DFT results

Calculations on LaIr2Si2 [No. 139] with CHGNet 0.3.0 (machine-learned potential) yield an atomic volume of 17.9 A^3/atom. Experiment gives it a volume of 17.18 Å³/atom (diffraction).
Calculations on Ru2GeSi [Pmn21] (-1% biaxial strain in the (001) plane) with GGA-PBEsol yield a longest Ru–neighbour distance in the first coordination sphere of 2.522 Å and an ε⊥ (normal to the (001) plane) of 0.872 %.
Calculations on TaVSe5 [No. 65] with r²SCAN yield a DOS within ~0.4 eV of EF of 0.638 states/eV per atom.
Calculations on Co2AgCu [No. 187] with LDA yield an atomic volume of 11.9 A^3/atom.
Calculations on InAsAlN3 [No. 4] with GGA-PBE yield a theoretical electronic band gap of 1.22 eV.
With GGA-PBEsol, we obtain for a 2D sheet of VSnSe4 (+0.8% in-plane biaxial strain) an average distance from each atom to its closest neighbor of 2.526 Å, a distance between the outermost atomic planes of 3.093 Å, a shortest Se nearest-neighbour distance of 2.472 Å and a longest Se–neighbour distance in the first coordination sphere of 2.734 Å.
With GGA-PBE, we obtain for K2Sr8Si3S5 [No. 42] an atomic volume of 30.6 A^3/atom.
Calculations on Ta5Nb [No. 10] with r²SCAN yield an a-axis lattice constant of 2.866 Å, a b of 4.677 Å, a cell parameter along the c axis of 8.103 Å, a calculated density of 15.26 g cm⁻³, an average distance from each atom to its closest neighbor of 2.850 Å and a lattice parameter β (conventional cell) of 90.11 degrees.
Calculations on AuIn4 [No. 12] with SCAN yield a DOS within ~0.2 eV of EF of 0.406 states/eV per atom.
Calculations on LiLaRu2O6 [No. 123] with GGA-PBE (remark: doubtful) yield a net spin moment of 0.11 μ_B/atom.
Calculations on Ga2Cu [No. 225] with GGA-PBEsol yield a DOS within ~0.2 eV of EF of 0.307 states/eV per atom and an average band velocity magnitude at EF of 12.45 10⁵ m/s.
With GGA-PBE, we obtain for K6TaNbO16 [No. 5] (-3% (001) biaxial strain) an electron effective mass m* of 3.78 m_e.